First-principles data

monoclinic LiSnBr₃ (space group P2₁/m, No. 11), under +1.12% shear between [100] and [010] by HSE12s -> calculated energy gap 3.26 eV
β-lithium aluminide (space group Fd3̄m, No. 227), +1.5% biaxial strain parallel to (110) by HSE12 -> calculated energy gap 0.00 eV [experiment: unstrained LiAl (NaTl type, Fd-3m): band gap = 0 eV (metallic, no gap)]
orthorhombic HfTaNb (space group Imma, No. 74) by HSE06 -> calculated energy gap 0.00 eV
CaSiSeO6 (space group P312), on the lattice of CaGeSeO6 by GW (G0W0@PBE) -> calculated energy gap 5.02 eV
TaVSn2 (space group Imm2) by HSEsol -> calculated energy gap 0.00 eV
monoclinic Ba₂BiTaO₆ by HSE06 -> calculated energy gap 3.54 eV [experiment: Ba2BiTaO6 (R-3): band gap = 3.2 eV (film, 40 nm, optical absorption)]
cubic MgGaPd₂ (space group Fm3̄m, No. 225) by HSE06 -> calculated energy gap 0.00 eV
ZnAl2Se4 (space group P-42m) by r2SCAN -> calculated energy gap 2.66 eV [experiment: ZnAl2Se4 (I-4): band gap = 3.52 eV (13 K, optical energy gap)]